Calculations on AlBN2 (P3m1) with DFT (PBEsol) yield a softest optical mode frequency at q = 0 (negative if unstable) of 301.5 cm⁻¹ and a mean electronic dielectric constant ε_∞ of 4.940. With DFT (PBE), we obtain for ZnSiBi2 (P3m1) a crystal density of 6.639 g/cm3, an average nearest-neighbor distance of 2.714 Å, a lattice parameter along the a axis of 4.497 Å, a unit-cell edge length c of 7.305 Å and an average Bi-site bond length (4 nearest neighbors) of 2.757 Å. Calculations on LaFeGe3 (I4mm) with rev-vdW-DF2 yield an electronic density of states near the Fermi level (within about 0.2 eV) of 0.495 states/eV per atom. Calculations on InPb4Te5 (I4/mmm) (-2% uniaxial strain along [100]) with r2SCAN meta-GGA yield a unit-cell edge length c of 32.53 Å, a crystal density of 7.765 g/cm3, an average nearest-neighbor distance of 3.216 Å, a smallest first-neighbour distance of lead of 3.226 Å, a maximum first-shell bond length around lead of 3.283 Å and an average Poisson strain of 0.627 %. With DFT-LDA, we obtain for Cs4GaVAs4 (I222) (-3.6% biaxial strain in the (010) plane, other dimensions held) an electronic density of states near the Fermi level (within about 0.2 eV) of 0.183 states/eV per atom and a largest atomic spin magnetic moment of 0.000 Bohr magnetons. In the lab, SnO2 (P42/mnm) shows a volume of 11.91 Å³/atom (diffraction). With DFT (PBE), we obtain for rutile SnO2 (P42/mnm) a volume per atom of 13 Å³/atom. As measured, Si3N4 (P31c) has an optical gap of 5.6 eV (powder, diffuse reflectance edge). Calculations on α-Si3N4 (P31c) with GLLB-SC yield a calculated E_g (direct) of 7.527 eV. With SCAN, we obtain for GeSi2N4 (Pm) a calculated band gap E_g of 4.0 eV. Calculations on CoSi2 (P4/mmm) with DFT (PBEsol) yield a softest optical mode frequency at q = 0 (negative if unstable) of 212.9 cm⁻¹. Calculations on LaNiAl (P-62m) with PET-OMat-S (machine-learned potential) yield a volume per atom of 20 Å³/atom. With EAM (force field), we obtain for MoAg (Pmma) a bulk modulus B of 137 GPa. With DFT (PBEsol), we obtain for Sc5BN6 (P3m1) an E_f of -1.4 eV atom⁻¹. With DFT (PBEsol), we obtain for HfZrN2 (P4/nmm) a softest optical mode frequency at q = 0 (negative if unstable) of 116.0 cm⁻¹. With DFT (PBEsol), we obtain for MnZnTe2 (R3m) (remark: not the ground state) a volume per atom of 29 Å³/atom. With DFT (PBEsol), we obtain for Sn3SeTe2 (P-3m1) (+2.4% biaxial strain in the (0001) plane) a softest optical mode frequency at q = 0 (negative if unstable) of -30.87 cm⁻¹. In the lab, SnS1.25Se0.75 (alloy, P-3m1) shows an optical gap of 1.71 eV (300 K, piezoreflectance). Calculations on ordered SnS1.25Se0.75 (Cm) (Cm order with 50% unlike pairs) with PBEsol0 yield a calculated band gap E_g of 2.2 eV. With DFT (PBEsol), we obtain for TiVO4 (P-421m) (-3% uniaxial strain along [001]) an average Poisson strain of 0.970 %. With HSE06@PBE, we obtain for ordered Cd0.5Zn0.5Cl2 (C2/m) (+1.5% shear strain between [010] and [001]) a calculated E_g (direct) of 5.199 eV. Measurements on unstrained C (diamond, Fd-3m) find a smallest direct gap of 7.3 eV (Γ25'v to Γ15c). Calculations on cubic diamond (C) (-1% biaxial strain in the (111) plane) with HSE06@PBE yield a calculated E_g (direct) of 6.762 eV. Calculations on LiMgPt4 (P-6) with DFT (PBE) yield an E_f of -0.5 eV atom⁻¹. With DFT (PBE), we obtain for tetragonal ZrO2 (+3% biaxial strain in the (001) plane, other dimensions held) an average nearest-neighbor distance of 2.106 Å, a smallest first-neighbour distance of zirconium of 2.106 Å and a maximum first-shell bond length around zirconium of 2.106 Å. With DFT (PBEsol), we obtain for Mg3CTe (Pm-3m) (+2.4% biaxial strain in the (001) plane, other dimensions held) a softest optical mode frequency at q = 0 (negative if unstable) of 100.2 cm⁻¹. Calculations on Ni3SO6 (R3) (on the lattice of Ni3SeO6) with r2SCAN meta-GGA yield a softest optical mode frequency at q = 0 (negative if unstable) of 126.4 cm⁻¹. Experiment gives unstrained Ca2CuO2Cl2 (I4/mmm) a volume of 15.99 Å³/atom (diffraction). With PET-OMAD-S (machine-learned potential), we obtain for Ca2CuO2Cl2 (I4/mmm) (-2.4% biaxial strain in the (001) plane) a volume per atom of 15 Å³/atom.